Calculated properties

CoNi3SiGe (P-6m2) | r²SCAN | atomic volume 11.0 Å³/atom
FeAgO4 (I-4), (100) biaxial strain, ε = -0.8% | MACE-MPA-0 (machine-learned potential) | atomic volume 15.8 Å³/atom
CsLiO8BrCl (R3m) | PBEsol | computed E_gap 2.49 eV
RuCuZn2 (P4/mmm) | TPSS | computed E_gap 0.00 eV
PbZn4S3Se2 (I4mm) | r²SCAN | E_f -0.56 eV/atom
Nb2Mo2AgCu3 (P4mm), (001) biaxial strain, ε = -0.8% | TM | electronic DOS in a window of about ±0.2 eV centered on the Fermi energy 0.817 states/eV per atom
Cu4RuAl5 (P4/mmm) | r²SCAN | lowest optical-branch frequency at the BZ center (negative for an imaginary mode) 83.56 cm^-1
CrTe2 (C2/m), spins parallel | r²SCAN | total magnetic moment per atom 0.85 Bohr magnetons per atom; vs measured: CrTe2 (P-3m1): saturation moment per atom = 0.7 μB (magnetisation)
FeNi5 (Cmmm), uniaxial strain ε = +3% along [001] | r²SCAN | total magnetic moment per atom 1.08 Bohr magnetons per atom
Cr2MoMnO8 (Cm) | HSE03 | total magnetic moment per atom 0.75 Bohr magnetons per atom
YGe2 (Cmcm), constrained to the YSi2 lattice | r²SCAN | avg. NN distance r_NN 2.669 Å | Ge-site bond distance averaged over the first neighbor shell 2.780 Å
α-NbO2, strained +3.6% in shear between [001] and [110] | HSE06 | computed lowest direct bandgap 1.606 eV | strain energy 4.504 meV atom⁻¹ | τ 3.413 GPa